Simulation summary

copper niobium oxide (CuNb₂O₆) [I4₁/amd] was studied in r²SCAN, where its density ρ equals 5.04 g cm⁻³ and its atomization energy per atom equals 6.11 eV atom⁻¹. When CuNb2O6 (phase not stated) is measured, the density is 5.6 g/cm³.

intermetallic CoCu₇ [Fm3̄m] (double counting: fixed, bands: r2scan, kelvin: 600) was studied in r²SCAN+DMFT at 600 K with a fixed double counting, where its magnetic-ion contribution to the states at the poorer edge of the DMFT gap (0 if there is no gap or a wide band sets it) equals 0.00 %.

Within r²SCAN, ScZr3B8 [P6/mmm] is found to have a mean atomic volume of 10.2 Å³/atom.

Within r²SCAN, calcium zirconium selenide (CaZrSe₃) [P2₁/m] is found to have a heat of formation of -1.85 eV atom⁻¹.

intermetallic Mn₃Ni₄Ga [P4/mmm] was studied in r²SCAN, where its bulk modulus equals 155 GPa.

AlGaIn₂FeO₆N [P6₃mc] was studied in r²SCAN+U, where its largest site-resolved magnetic moment equals 3.67 μB, its spontaneous magnetization equals 0.00 T and its energy of the lowest non-ferromagnetic order relative to the ferromagnetic state equals -377 meV per magnetic atom.

Within r²SCAN, MgNpRuO6 [P21] is found to have a mean atomic volume of 12.0 Å³/atom.

magnesium nickel iron oxide (Mg₆Ni₃Fe₂O₁₂) [C2] was studied in r²SCAN+U, where its bulk modulus equals 169 GPa.

FePO₄ [Pbca] was studied in r²SCAN+U, where its density ρ equals 2.63 g cm⁻³ and its ΔE vs. competing phases equals 30 meV/atom. In experiments on it, the density is 2.663 g/cm³ (ζ, crystal structure).

Within r²SCAN, NaFeGeO4 [Pnma] is found to have a heat of formation of -1.79 eV atom⁻¹.

Mn5Si3B [P63/mcm] was studied in r²SCAN, where its heat of formation equals -0.35 eV atom⁻¹.

Within r²SCAN, scandium tantalum osmium boride (Sc₂TaOs₅B₂) [P4/mbm] is found to have a heat of formation of -0.52 eV atom⁻¹.

Within r²SCAN, barium aluminum germanide (BaAl₂Ge) [C2/m] (nonmagnetic calculation) is found to have a theoretical band-gap energy of 0.00 eV.

Within r²SCAN+rVV10, Si₂Se₃ [P1] is found to have a total magnetic moment per atom of 0.00 μB per atom.

intermetallic TiNi [P31m] was studied in PBEsol, where its heat of formation equals -0.39 eV atom⁻¹. Measurements on TiNi (Pm-3m) find a formation enthalpy of -62.19 kJ/mol (solution calorimetry in liquid Al).

Within r²SCAN, Si₃N₄ [P3̄m1] is found to have a G of 79 GPa and a Young's modulus of 190 GPa. When Si3N4 (phase not stated) is measured, the shear modulus is 121 GPa (ceramic, 298 K, extrapolated to zero porosity) and the Young's modulus is 300 GPa (298 K).